Computed values

formula, space group, system, functional, remark, result, experimental value
TaS2 (tantalum(IV) sulfide), R-3m, "sulfur-site iodine (site 2 of 2), 1 out of 16", r2SCAN+rVV10, -, density of states within about 0.4 eV of the Fermi energy 0.479 states/eV per atom, -
Hf3InN4, Pm-3m, -, DFT (PBE), -, density of states within about 0.4 eV of the Fermi energy 0.266 states/eV per atom, -
TaHfC2, P-6m2, "neutral vacancy on the carbon sublattice (next to 3 Hf and 2 Ta), 32-atom supercell", optB88-vdW, -, density of states within about 0.4 eV of the Fermi energy 0.325 states/eV per atom, -
InSn3, Fm-3m, -, PBE+D3, doubtful, density of states within about 0.4 eV of the Fermi energy 0.570 states/eV per atom, -
TiSnSe4, -, 2D sheet, DFT (LDA), -, density of states within about 0.4 eV of the Fermi energy 0.310 states/eV per atom, -
ScTaRu2Si2, Pmn21, -, DFT (r2SCAN), -, density of states within about 0.4 eV of the Fermi energy 0.445 states/eV per atom, -
ordered NbSe1.75Te0.25, P3m1, "neutral vacancy on the selenium sublattice (site 2 of 7), 36-atom supercell", DFT (PBE), doubtful, density of states within about 0.4 eV of the Fermi energy 0.696 states/eV per atom, -
Zr3Ag, P4/mmm, "Cd substituting for Ag, under -1% of biaxial strain in the (001) plane, 1 in 8", DFT (r2SCAN), -, density of states within about 0.4 eV of the Fermi energy 1.136 states/eV per atom, -
L12 NbZn3, Pm-3m, "zinc-site cadmium, 1 out of 24", DFT (PBEsol), -, density of states within about 0.4 eV of the Fermi energy 0.360 states/eV per atom, -
CaCuO2, P4/mmm, -, PBEsol+U, -, density of states within about 0.4 eV of the Fermi energy 0.167 states/eV per atom, -
alpha-zirconium monosilicide, -, "zirconium-site tungsten, 25% W doping", DFT (r2SCAN), -, density of states within about 0.4 eV of the Fermi energy 0.461 states/eV per atom, -
GaAl5P6, C2/m, -, DFT (r2SCAN), -, density of states within about 0.4 eV of the Fermi energy 0.175 states/eV per atom, -
vanadium aluminum carbide MAX phase, -, "carbon-site nitrogen, 1 out of 8", DFT (PBEsol), -, density of states within about 0.4 eV of the Fermi energy 0.551 states/eV per atom, -
TaW3S4Se4, P3m1, "neutral sulfur on the tungsten site (site 3 of 3), 36-atom supercell", PBE+D3(BJ), -, density of states within about 0.4 eV of the Fermi energy 0.280 states/eV per atom, -
SrMn2As2, P-3m1, -, DFT (r2SCAN), not the ground state, density of states within about 0.4 eV of the Fermi energy 0.719 states/eV per atom; spin polarization near the Fermi level -31.78 %; maximum site-projected spin moment 3.138 Bohr magnetons, "SrMn2As2 (trigonal CaAl2Si2-type, P-3m1): ordered moment = 3.6 μB (for Mn, neutron diffraction)"
SrCu2Ge2, I4/mmm, "neutral vacancy on the germanium sublattice, 25-atom supercell", DFT (LDA), -, density of states within about 0.4 eV of the Fermi energy 0.360 states/eV per atom, -